## C7H8O2S in P-1, #2
HSE06+D3 results
volume: 9.9 Å³/atom
observed: volume = 10.32 Å³/atom (293 K, diffraction)

## SrV2MoO8 in C2/m
mTASK results
net moment: 0.17 μB/atom

## Al2TeSe in P3m1, #156
HSE06+D3 results
calculated smallest direct gap: 2.256 eV

## NiPt2Zr3Ge3 in P3m1, #156, (11-20)-plane biaxial strain: -1%
HSE results
calculated band gap: 1.13 eV

## B20 RuGe, uniaxially strained by +1.5% along [001], zero transverse strain
r²SCAN results
onset of strong absorption (10 per μm): 0.791 eV
reflectance at 589 nm: 54.45 %
refractive index at 589 nm: 5.002
extinction coefficient at 589 nm: 2.811
refractive index at 193 nm: 2.620
extinction coefficient at 193 nm: 2.777

## Mg6SSe2Te3 in Pm, #6
PET-OMAD-S (machine-learned potential) results
remark: without LO-TO splitting
top optical phonon: 322 cm-1

## NiTa4 in I4/m, #87
BEEF-vdW results
volume: 17.0 Å³/atom

## beta-CuCNS in R3m, #160, uniaxially strained by +1.6% along [11-20], zero transverse strain
r²SCAN results
remark: doubtful
mean electron mass: 1.67 m_e

## SnZrS4 in P-4m2, #115, -1% strain applied along the [001] axis
vdW-DF2 results
energy relative to the unstrained cell: 0.374 meV/atom
uniaxial stress, positive in tension: -0.419 GPa

## Ir3Ca2As4 in P4mm, #99, +0.75% strain applied along the [001] axis
r²SCAN results
lattice constant a: 4.146 Å
lattice constant c: 10.03 Å
density: 9.215 g/cm³
mean distance to the nearest neighbour: 2.595 Å
shortest distance from As to its first shell of neighbours: 2.387 Å
longest distance from As to its first shell of neighbours: 2.529 Å

## In5N2Sb3 in Imm2, #44, -1.6% strain applied along the [010] axis
r²SCAN results
density of states within about 0.2 eV of the Fermi level: 0.218 states/eV per atom
energy relative to the unstrained cell: 1.514 meV/atom
uniaxial stress, positive in tension: -0.919 GPa

## HgTe in P63/mmc, #194, at a pressure of 0.5 GPa
r²SCAN results
remark: doubtful: it relaxed to a cell whose proportions differ from the given one's by over 8%
density of states within about 0.2 eV of the Fermi level: 0.404 states/eV per atom
mean Fermi velocity: 2.043 10⁵ m/s

## MnP-type ZrTe
GGA-PBEsol results
density of states within about 0.2 eV of the Fermi level: 0.409 states/eV per atom

## X2-Y2SiO5 in C2/c, #15, (001)-plane biaxial strain: -2%
r2SCANh results
calculated band gap: 6.40 eV
observed: unstrained Y2SiO5 (C2/c): optical gap = 6.69 eV (8 K)

## Pt3Mo in Pmmm, #47
DFT-LDA results
remark: doubtful: it includes the strain energy of another functional's geometry
energy of formation: -0.27 eV/atom

## TiInTlKCl6 in R3, #146, (11-20) plane strained biaxially by +2%, remaining dimensions unchanged
HSE results
net moment: 0.10 μB/atom

## AgC2N3 in Pnma, at 2 GPa
rMGGAC results
calculated smallest direct gap: 3.899 eV

## Hf3GeN in Cmcm, +1.6% biaxial strain in the (100) plane
r2SCAN-L results
density of states within about 0.2 eV of the Fermi level: 0.389 states/eV per atom

## C5H6IN3O2 in P212121, #19, at a pressure of 1 GPa
rVV10 results
remark: doubtful
hole mass (harmonic mean over directions): 7.992 m_e

## IrCo2Ni in I4/mmm
PET-OMat-S (machine-learned potential) results
volume: 11.8 Å³/atom

## CsPbBr3 in P4/mbm, +2.4% biaxial strain in the (001) plane
HSE results
remark: doubtful: the result may have an error that comes from the set-up or the analysis
mean electron mass: 0.27 m_e

## CuPdCa2P2 in P-6m2, #187, (0001) plane strained biaxially by +2%, remaining dimensions unchanged
GGA-PBEsol results
calculated band gap: 0.00 eV

## LuWN3 in C2/m
HSE results
density: 9.565 g/cm³
mean distance to the nearest neighbour: 1.934 Å
lattice constant a: 13.60 Å
lattice constant b: 3.501 Å
lattice constant c: 5.859 Å
β of the conventional cell: 93.92 °

## Nb5Cr in Cmmm, +1% biaxial strain in the (001) plane
r²SCAN results
calculated band gap: 0.00 eV